First-principles data

Cd2 Cl6 Mg1, neutral chlorine vacancy (next to 3 Cd) in a sheet, simulation box of 27 atoms by LDA => total magnetic moment per cell 1 Bohr magnetons, highest spin magnetic moment among all atomic sites 0.120 Bohr magnetons
As3 Ge2 Se1 Y6 in P-1, neutral arsenic-on-germanium antisite defect, simulation box of 36 atoms by r2SCAN+SOC => N(E) within ~0.4 eV of EF 0.285 states/eV per atom
Ca3 Ge4 In1 La1 Sn1 in Pm by BEEF-vdW => theoretical band gap 0.00 eV
plumboselite (Pb3SeO5) by r2SCAN+rVV10 => lattice parameter along the a axis 10.53 Å, lattice constant b 10.63 Å, unit-cell edge length c 5.730 Å, density ρ 8.085 g cm⁻³, mean distance to the closest neighbouring atom 1.989 Å, average interlayer spacing 5.316 Å; vs experimental value: a = 10.521, b = 10.715, c = 5.745 Å (296 K, diffraction, on the paper's own axes), density = 8.007 g/cm³ (orthorhombic, X-ray density)
Mo1 Se8 Ti5 in P-1, dopants close together by HSEsol => N(E) within ~0.4 eV of EF 0.399 states/eV per atom
Br6 Cu2 Mo1 in R-3, 2D slab, layer count 2 by TM => work function 5.74 eV
Al1 Ir2 Zn1 in P4/mmm, neutral aluminum-on-zinc antisite defect, pure-element reservoirs, 32-atom supercell by PBEsol => defect formation enthalpy ΔHf -1.74 eV
O3 Pd2 in Cmmm, neutral carbon interstitial defect, simulation box of 30 atoms by r2SCAN+rVV10 => N(E) within ~0.4 eV of EF 0.397 states/eV per atom
Nb4 O12 Sr3 in Im-3, tungsten substitutional on niobium, substituted fraction x = 1/8 by r2SCAN+SOC => N(E) within ~0.4 eV of EF 0.199 states/eV per atom
S1 Sc1 Zr1 in P4/nmm, indium substitutional on scandium, substituted fraction x = 1/8 by HISS => N(E) within ~0.4 eV of EF 0.511 states/eV per atom
Fe3 Ni6 Pd1 in P2_1/m by r2SCAN => enthalpy of formation -0.05 eV/atom
GaAl2B2As5 in R3m, (11-20) surface, 7.5 Å film by r2SCAN => VBM depth below vacuum 5.37 eV